Y5Pb3 (P63/mcm): theory against experiment

### Formation energy
| source | value | notes |
|---|---|---|
| PBEsol | -0.676 eV/atom | calculated |
| HSE06 | -0.739 eV/atom | calculated |
| BEEF-vdW, with its ensemble's spread | -0.529 eV/atom | calculated |
| revPBE+D3 | -0.638 eV/atom | calculated |
| PBE0 | -0.752 eV/atom | calculated |
| PET-OMATPES (a learned potential that was trained on r2SCAN), at its own relaxed structure and not DFT's | -0.757 eV/atom | calculated |
| revTPSS | -0.661 eV/atom | calculated |
| HSE06, corrected for spin-orbit coupling | -0.757 eV/atom | calculated |
| PBE | -0.596 eV/atom | calculated |
| rVV10 | -0.537 eV/atom | calculated |
| LAK | -0.603 eV/atom | calculated |
| LDA | -0.684 eV/atom | calculated |
| vdW-DF3-opt2 | -0.63 eV/atom | calculated |
| r2SCAN | -0.743 eV/atom | calculated |
| expt. | -518.4 kJ/mol, or -0.6716 eV/atom | formation enthalpy, high-temperature direct synthesis calorimetry |
| expt. | -519 kJ/mol, or -0.672 eV per atom | formation enthalpy, give or take 0.037, by direct synthesis calorimetry |